According to DFT (LDA), CdZnSe2 in P3m1 has a calculated bandgap of 0.58 eV. When CdZnSe2 (alloy, F-43m) is measured, the band gap is 2.1 eV (experimental value quoted from Adachi's 2009 compilation).